Simulation summary

formula  symmetry  measured  functional  result
TaCoAu  I4mm  -  DFT (r2SCAN)  CIELAB lightness L* 79; CIELAB a* (+ red, − green) 0.00; CIELAB b* -1; C* (CIELAB color) 1
PrMg₂Ni₉  R3̄m  -  DFT (r2SCAN)  formation energy from the elements -0.19 eV/atom
HgCrNpO₆  C2/c  -  r²SCAN+U  electron occupation of the 5d subshell per mercury atom 9.8; centroid of the occupied Hg 5d PDOS (E_VBM = 0) -5.59 eV; electron occupation of the 3d subshell per chromium atom 3.9; centroid of the occupied Cr 3d PDOS (E_VBM = 0) -3.31 eV; electron occupation of the 6d subshell per neptunium atom 1.6; centroid of the occupied Np 6d PDOS (E_VBM = 0) -4.22 eV
K₂NaTlF₆  Fm3̄m  -  DFT (r2SCAN)  electron occupation of the 2p subshell per fluorine atom 5.7; centroid of the occupied F 2p PDOS (E_VBM = 0) -1.12 eV
Pt3Te8  R-3  -  r²SCAN+rVV10  ε′(633 nm) -5.0; absorptive part ε2 of the complex permittivity for 633 nm light 18
ZrPt₅As  P4/mmm  -  DFT (r2SCAN)  cell volume per atom 16.6 Å^3/atom
C₈H₁₁NO₃S₂  P1̄  -  r²SCAN+rVV10  distance to the convex hull 277 meV atom⁻¹; cohesion energy 4.48 eV/atom; mass per unit volume 1.55 g cm⁻³
CaAc₂ZrO₆  P2₁/c  -  DFT (r2SCAN)  formation energy from the elements -3.65 eV/atom
Sc6Zn5In  Immm  -  DFT (r2SCAN)  principal component of the electric field gradient at the indium site -1.06 ×10²¹ V/m²; EFG asymmetry parameter η at the In site 0.33; In quadrupolar coupling constant CQ (absolute value) 19.8 MHz; highest ν_NQR(In) 3.27 MHz
TiPt₆Zn  P4/mmm  -  DFT (r2SCAN)  CIELAB lightness L* 84; CIELAB a* (+ red, − green) -5; CIELAB b* -3; C* (CIELAB color) 5
SrCe(AsO4)2  I-4  -  DFT (r2SCAN)  principal component of the electric field gradient at the strontium site -1.50 ×10²¹ V/m²; EFG asymmetry parameter η at the Sr site 0.00; Sr quadrupolar coupling constant CQ (absolute value) 11.1 MHz; highest ν_NQR(Sr) 1.85 MHz; principal component of the electric field gradient at the cerium site -2.74 ×10²¹ V/m²; EFG asymmetry parameter η at the Ce site 0.00
Mn₂Fe₃W(PO₄)₆  R3  -  r²SCAN+U  μ_0M_s 0.10 T
LaAg₃  P6₃/mmc  -  DFT (r2SCAN)  spectral width of the indefinite-permittivity range 0.00 eV; mean imaginary dielectric constant ε₂ due to interband transitions at wavelengths of 800 to 2500 nm 39
Ti₂PtAu  P4/mmm  -  DFT (r2SCAN)  C11 291 GPa; C12 89.1 GPa; C13 140 GPa; C33 271 GPa; C44 99.6 GPa; C66 41.2 GPa
Sc₈RhPt₂  C2/m  -  DFT (r2SCAN)  calculated band gap with SOC 0.00 eV
BaIrZnGa2  P4/mmm  -  DFT (r2SCAN)  elastic shear modulus 43.6 GPa; E 112 GPa; Poisson ratio 0.28; mass per unit volume 7.78 g cm⁻³; inverse volume compressibility 84.1 GPa; universal elastic anisotropy index 2.9
Nb2V2Mo3  C2/m  -  DFT (r2SCAN)  principal component of the electric field gradient at the niobium site -2.91 ×10²¹ V/m²; EFG asymmetry parameter η at the Nb site 0.34; Nb quadrupolar coupling constant CQ (absolute value) 22.5 MHz; highest ν_NQR(Nb) 3.72 MHz; principal component of the electric field gradient at the vanadium site 0.73 ×10²¹ V/m²; EFG asymmetry parameter η at the V site 0.66
C₁₇H₃₈N₄O₃  P1  -  r²SCAN+rVV10  calculated energy band gap 4.68 eV
La₂Mg₃SiP₆  Pnma  -  DFT (r2SCAN)  principal component of the electric field gradient at the lanthanum site -4.96 ×10²¹ V/m²; EFG asymmetry parameter η at the La site 0.89; La quadrupolar coupling constant CQ (absolute value) 24.7 MHz; highest ν_NQR(La) 4.84 MHz; principal component of the electric field gradient at the silicon site 0.99 ×10²¹ V/m²; EFG asymmetry parameter η at the Si site 0.42
La₆NTe₅  C2/m  -  r²SCAN+rVV10  formation energy from the elements -1.72 eV/atom
KFeCl₃  C2/m  KFeCl3 (Pnma): volume = 23.71 Å³/atom (diffraction)  r²SCAN+U+rVV10  cell volume per atom 26.8 Å^3/atom
C₂₀H₁₇N₃O₃  P1  -  r²SCAN+rVV10  mean atoms-in-molecules (AIM) basin volume for C 10.4 Å3; mean atoms-in-molecules (AIM) basin volume for H 5.9 Å3; mean atoms-in-molecules (AIM) basin volume for O 17.2 Å3; mean atoms-in-molecules (AIM) basin volume for N 10.0 Å3
LaGdS3  Pnma  -  DFT (r2SCAN)  electron effective mass along b 0.46 m₀; c-axis electron effective mass 0.50 m₀; effective electron mass in the a direction 0.52 m₀
TiRh₆Al₅  Cmmm  -  DFT (r2SCAN)  calculated energy band gap 0.00 eV
Sr₂AgCuF₈  P1̄  -  r²SCAN shifted to the HSE06 gap  RI at 589 nm (vibration direction 46° from b) 1.47; n(589 nm) at 45° from the a axis 1.58; RI at 589 nm (vibration direction 44° from b) 1.61
Cs2Au2UTe4  C2/m  -  hybrid DFT (HSE06)  calculated lowest direct bandgap 1.43 eV
Ta₃Mn₈Ga  P3m1  -  DFT (r2SCAN)  mean atoms-in-molecules (AIM) basin volume for Ta 15.8 Å3; mean atoms-in-molecules (AIM) basin volume for Mn 12.8 Å3; mean atoms-in-molecules (AIM) basin volume for Ga 15.1 Å3
Sc₆Rh₂Sn  Immm  -  DFT (r2SCAN)  formation energy from the elements -0.69 eV/atom
Y₇Bi₄  C2/m  -  r²SCAN+rVV10  Y–Bi nearest-neighbor distance 3.07 angstrom
Cu₃Au₈Zn₂  Cmmm  -  DFT (r2SCAN)  bare plasma frequency ωpl 6.42 eV; square root of the mean-square Fermi velocity 10.7 ×10⁵ m/s; ρ0 × λ 13.6 ×10⁻¹⁶ Ω m²; minimum unscreened plasma frequency 6.25 eV; largest intraband plasma frequency 6.65 eV; electrical resistivity times electron mean free path (ρ·λ) for transport along the best axis 13.0 ×10⁻¹⁶ Ω m²
Sr₂MgNi₃Ge₄  P4̄m2  -  DFT (r2SCAN)  interband contribution to ε2 at 0.5 eV 67; interband contribution to ε2 at 0.75 eV 37; interband contribution to ε2 at 1 eV 26; interband contribution to ε2 at 1.25 eV 21; interband contribution to ε2 at 1.5 eV 15; interband contribution to ε2 at 2 eV 9.7
Mg₂CuZn₃  R3̄m  -  DFT (r2SCAN)  bare conduction-electron plasma energy Ep 6.51 eV; smallest eigenvalue of the unscreened plasma frequency tensor 6.41 eV; lowest plasmon energy 12.21 eV; −ε′/ε″ (633 nm) 0.68; absorptance averaged over the solar spectrum in the opaque limit 26 %; T_lum (film thickness 10 nm) 14 %